According to r²SCAN+D3(BJ), a 2D sheet of SiP (space group R-3m, #166) (3 layers) has a calculated smallest valence-to-conduction band gap at the same k-point of 2.157 eV. When bulk SiP (Cmc21) is measured, the band gap is 1.71 eV. According to HISS+SOC, a 2D sheet of PbAt2 (space group P6_3mc, #186) (4 layers) has a calculated smallest valence-to-conduction band gap at the same k-point of 0.935 eV.